Crystal & Symmetry & Method & Result & measured \\
\hline
SrPbCu2O2S2 & #156 & r²SCAN+rVV10 & density 5.983 g/cc; ⟨dNN⟩ 2.121 Å; unit-cell edge length a 3.793 Å; unit cell dimension c 11.54 Å; mean distance between the Cu site and its first-shell neighbors 1.926 Å & - \\
MoPt2Zn & #123 & r2SCAN & density 15.61 g/cc; ⟨dNN⟩ 2.724 Å; unit-cell edge length a 2.768 Å; unit cell dimension c 7.659 Å; average distance from the Pt site to its 12 nearest neighbors 2.748 Å & - \\
WRu3In2 & #123 & r2SCAN & density 12.47 g/cc; ⟨dNN⟩ 2.698 Å; unit-cell edge length a 3.146 Å; unit cell dimension c 9.637 Å; average distance from the Ru site to its 12 nearest neighbors 2.867 Å & - \\
YZrPtPd & #216 & r2SCAN & density 10.08 g/cc; ⟨dNN⟩ 2.954 Å; unit-cell edge length a 6.822 Å; average distance from the Zr site to its 8 nearest neighbors 2.954 Å & - \\
chalcopyrite zinc germanium phosphide & #122 & PBEsol & density 4.212 g/cc; ⟨dNN⟩ 2.336 Å; unit-cell edge length a 5.426 Å; unit cell dimension c 10.71 Å; average distance from the Ge site to its 4 nearest neighbors 2.333 Å & density = 4.04 g/cm³ (chalcopyrite, 298 K), a = 5.465, c = 10.771 Å (chalcopyrite, 298 K) \\
Zn2Hf2BiSb & #74 & r2SCAN & density 10.46 g/cc; ⟨dNN⟩ 2.821 Å; unit-cell edge length a 6.130 Å; unit-cell parameter b 6.131 Å; unit cell dimension c 13.83 Å; mean interatomic distance between bismuth and its 9 nearest neighbouring atoms 3.053 Å & - \\
Zr2PtS4Se2 & P3m1 & r²SCAN+D3(BJ) & density 5.496 g/cc; ⟨dNN⟩ 2.534 Å; unit-cell edge length a 3.669 Å; unit cell dimension c 17.20 Å; average distance from the Zr site to its 6 nearest neighbors 2.589 Å & - \\
NaCdTeI & #160 & r2SCAN & density 5.032 g/cc; ⟨dNN⟩ 3.009 Å; unit-cell edge length a 4.484 Å; unit cell dimension c 22.17 Å; average distance from the Cd site to its 6 nearest neighbors 3.148 Å & - \\
PbSnZn2Te4 & #12 & r2SCAN & density 7.126 g/cc; ⟨dNN⟩ 2.967 Å; unit-cell edge length a 14.40 Å; unit-cell parameter b 4.276 Å; unit cell dimension c 7.426 Å; β (conventional cell) 99.71 degrees & - \\
Mn3Co4Pb & #139 & r2SCAN & density 9.901 g/cc; ⟨dNN⟩ 2.507 Å; unit-cell edge length a 4.121 Å; unit cell dimension c 12.00 Å; average distance from the Pb site to its 8 nearest neighbors 2.634 Å & - \\
BaCu2O2 & I41/amd & r2SCAN & density 5.978 g/cc; ⟨dNN⟩ 1.987 Å; unit-cell edge length a 5.729 Å; unit cell dimension c 10.03 Å; average distance from the Cu site to its 2 nearest neighbors 1.825 Å & a = 5.722, c = 10.064 Å (diffraction) \\
BaMgSnSe4 & #125 & r2SCAN & density 4.441 g/cc; ⟨dNN⟩ 2.681 Å; unit-cell edge length a 8.148 Å; unit cell dimension c 6.716 Å; average distance from the Sn site to its 4 nearest neighbors 2.544 Å & - \\
BeAg2SnTe4 & #82 & HSE06 & density 5.848 g/cc; ⟨dNN⟩ 2.580 Å; unit-cell edge length a 6.352 Å; unit cell dimension c 12.02 Å; mean nearest-neighbour distance of Te 2.450 Å & - \\
PdCd & #51 & PBEsol & density 11.00 g/cc; ⟨dNN⟩ 2.777 Å; unit-cell edge length a 4.676 Å; unit-cell parameter b 3.013 Å; unit cell dimension c 4.690 Å; average distance from the Cd site to its 12 nearest neighbors 2.894 Å & - \\
InSb3STe2Se3 & #8 & r²SCAN+D3(BJ) & density 5.888 g/cc; ⟨dNN⟩ 2.770 Å; unit-cell edge length a 19.72 Å; unit-cell parameter b 4.060 Å; unit cell dimension c 7.130 Å; β (conventional cell) 97.05 degrees & - \\
MoCu3 & Pmm2 & r2SCAN & density 9.369 g/cc; ⟨dNN⟩ 2.496 Å; unit-cell edge length a 2.496 Å; unit-cell parameter b 4.264 Å; unit cell dimension c 4.773 Å; average distance from the Cu site to its 12 nearest neighbors 2.620 Å & - \\